{"formula": "Ru(CO)3(BF4)2·3H2O", "sg": "R-3, no. 148", "xc": "HSE06 hybrid DFT", "calculated least direct gap [eV]": 6.19, "calculated band gap with spin-orbit coupling [eV]": 6.14}
{"formula": "cesium potassium silver bromide (CsK2AgBr4)", "sg": "Cmcm, no. 63", "xc": "HSE06 hybrid DFT", "calculated least direct gap [eV]": 4.32, "calculated band gap with spin-orbit coupling [eV]": 4.25}
{"formula": "TlAcW2O8", "sg": "C2/c", "xc": "HSE06 hybrid DFT", "calculated least direct gap [eV]": 5.02, "calculated band gap with spin-orbit coupling [eV]": 4.81, "calculated least direct gap with spin-orbit coupling [eV]": 4.87}
{"formula": "ZrTeS4", "sg": "Pmn2_1, no. 31", "xc": "HSE06 hybrid DFT", "calculated least direct gap [eV]": 1.65, "calculated band gap with spin-orbit coupling [eV]": 1.54, "calculated least direct gap with spin-orbit coupling [eV]": 1.54}
{"formula": "potassium sodium chromium bromide (K3NaCr2Br9)", "sg": "P-3m1, no. 164", "xc": "HSE06 hybrid DFT", "calculated least direct gap [eV]": 0.43}
{"formula": "NaLaIn2Br6", "sg": "R3", "xc": "r2SCAN+rVV10", "calculated least direct gap [eV]": 3.43}
{"formula": "thallium samarium bismuth sulfide (Tl3SmBi2S6)", "sg": "C2/m, no. 12", "xc": "HSE06 hybrid DFT", "remark": "4f levels left out", "calculated least direct gap [eV]": 1.97}
{"formula": "Sr2Ta2O7", "sg": "Cmcm", "xc": "HSE06 hybrid DFT", "calculated least direct gap [eV]": 4.46, "calculated band gap with spin-orbit coupling [eV]": 4.43, "calculated least direct gap with spin-orbit coupling [eV]": 4.43, "experiment": "band gap = 4.5 eV, band gap = 4.6 eV (powder)"}
{"formula": "Li3LaSb2", "sg": "P-3m1", "xc": "HSE06 hybrid DFT", "calculated least direct gap [eV]": 1.14, "calculated band gap with spin-orbit coupling [eV]": 0.26, "calculated least direct gap with spin-orbit coupling [eV]": 0.99}
{"formula": "cesium thallium lead sulfide (CsTlPbS2)", "sg": "C2/m, no. 12", "xc": "r2SCAN+rVV10", "calculated least direct gap [eV]": 1.77, "calculated band gap with spin-orbit coupling [eV]": 1.18}
{"formula": "SrMnO3", "sg": "C2/c", "xc": "HSE06 hybrid DFT", "calculated least direct gap [eV]": 3.97, "experiment": "SrMnO3 (4H hexagonal perovskite, P63/mmc): band gap = 2.5 eV (film, UV-Vis transmission)"}
{"formula": "LaTiSiO5", "sg": "C2/c, no. 15", "xc": "HSE06 hybrid DFT", "calculated least direct gap [eV]": 3.01}
{"formula": "sodium neptunium vanadium oxide (Na2NpVO6)", "sg": "C2/m, no. 12", "xc": "r2SCAN meta-GGA", "calculated least direct gap [eV]": 0.80, "calculated band gap with spin-orbit coupling [eV]": 0.61}
{"formula": "indium gallium arsenide (In2GaAs3)", "sg": "I-4m2, no. 119", "xc": "HSE06 hybrid DFT", "calculated least direct gap [eV]": 0.59, "calculated band gap with spin-orbit coupling [eV]": 0.46, "calculated least direct gap with spin-orbit coupling [eV]": 0.46}
{"formula": "(CH3NH3)2AgRuCl6", "sg": "P-1", "xc": "HSE06 hybrid DFT", "calculated least direct gap [eV]": 2.13}
{"formula": "cesium cobalt vanadium fluoride (CsCoVF6)", "sg": "P-1, no. 2", "xc": "HSE06 hybrid DFT", "calculated least direct gap [eV]": 3.62}
{"formula": "lead uranium oxide (PbUO4)", "sg": "Pbcm, no. 57", "xc": "r2SCAN meta-GGA", "calculated least direct gap [eV]": 1.70, "calculated band gap with spin-orbit coupling [eV]": 1.38}
{"formula": "Ca4SbAsBr2", "sg": "P2/m, no. 10", "xc": "HSE06 hybrid DFT", "calculated least direct gap [eV]": 1.63, "calculated band gap with spin-orbit coupling [eV]": 1.54, "calculated least direct gap with spin-orbit coupling [eV]": 1.54}
{"formula": "aluminum germanide (Al6Ge5)", "sg": "R-3c, no. 167", "xc": "HSE06 hybrid DFT", "calculated least direct gap [eV]": 1.12, "calculated band gap with spin-orbit coupling [eV]": 0.78}
{"formula": "Pb2GeCl6", "sg": "P2_1/c, no. 14", "xc": "r2SCAN+rVV10", "calculated least direct gap [eV]": 3.07, "calculated band gap with spin-orbit coupling [eV]": 2.40}
{"formula": "thallium tin chloride (TlSnCl3)", "sg": "Cmcm, no. 63", "xc": "HSE06 hybrid DFT", "calculated least direct gap [eV]": 2.90, "calculated band gap with spin-orbit coupling [eV]": 2.48, "calculated least direct gap with spin-orbit coupling [eV]": 2.79}
{"formula": "SrSiF6", "sg": "R-3, no. 148", "xc": "HSE06 hybrid DFT", "calculated least direct gap [eV]": 10.10, "calculated band gap with spin-orbit coupling [eV]": 9.91}
{"formula": "Na3Dy2HoS6", "sg": "C2/m", "xc": "r2SCAN meta-GGA", "remark": "4f levels left out", "calculated least direct gap [eV]": 3.03}
{"formula": "Rb2BeSiO4", "sg": "Fddd, no. 70", "xc": "r2SCAN meta-GGA", "calculated least direct gap [eV]": 5.14}